{"compound": "RbAgCl2", "space_group": "P4/nmm", "method": "r2SCAN+rVV10", "density ρ [g cm⁻³]": 3.81, "E_compound − E_competing phases [meV per atom]": 34, "cohesive energy (E_coh) [eV atom⁻¹]": 3.11}
{"compound": "ZrIrGa", "space_group": "Pnma", "method": "PBE", "theoretical electronic band gap [eV]": 0.00}
{"compound": "La2CoMnO6", "space_group": "R-3", "experimental value": "La2CoMnO6 (P21/c): saturation moment per atom 0.568 μB (powder, 5 K, vibrating-sample magnetometry at 5 T)", "method": "r2SCAN+U", "site magnetic moment (max.) [μB]": 2.76, "saturation magnetic polarisation J_s [T]": 0.59, "magnetic energy difference ΔE = E_other − E_FM (lowest-energy other order) [meV per magnetic atom]": 15}
{"compound": "MgAu2O4", "space_group": "I41/a", "method": "r2SCAN+rVV10", "density ρ [g cm⁻³]": 9.83, "E_compound − E_competing phases [meV per atom]": -23, "cohesive energy (E_coh) [eV atom⁻¹]": 3.99}
{"compound": "K3AuGe4", "space_group": "Pmmn", "experimental value": "volume 30.13 Å³/atom (diffraction)", "method": "PBE", "volume [Å^3/atom]": 31.6}
{"compound": "PrMg5Pt3", "space_group": "Amm2", "method": "r2SCAN", "enthalpy of formation [eV atom⁻¹]": -0.78}
{"compound": "NdRu2Si2", "space_group": "I4/mmm", "method": "r2SCAN", "enthalpy of formation [eV atom⁻¹]": -0.95}
{"compound": "Ba2Pd4GaSn", "space_group": "Pmm2", "method": "PBEsol, Reuss's bound at 300 K", "Reuss-averaged bulk modulus at room temperature (PBEsol) [GPa]": 51.4}
{"compound": "Ti3Ru3AlGe2", "space_group": "P-62m", "method": "r2SCAN", "site magnetic moment (max.) [μB]": 0.22, "saturation magnetic polarisation J_s [T]": 0.00, "absolute value of the spin polarization at E_F [%]": 0.0, "magnetic energy difference ΔE = E_other − E_FM (lowest-energy other order) [meV per magnetic atom]": -1}
{"compound": "TiVO4", "space_group": "Pca21", "method": "r2SCAN+U", "incompressibility [GPa]": 241, "G [GPa]": 128, "Young's modulus E [GPa]": 326}
{"compound": "KLiSi2O5", "space_group": "P21", "experimental value": "volume 12.99 Å³/atom (150 K, diffraction)", "method": "r2SCAN+rVV10", "volume [Å^3/atom]": 12.8}
{"compound": "NaLi2AsO4", "space_group": "Pmn21", "method": "HSE06", "theoretical smallest valence-to-conduction band separation at the same k-point [eV]": 6.29}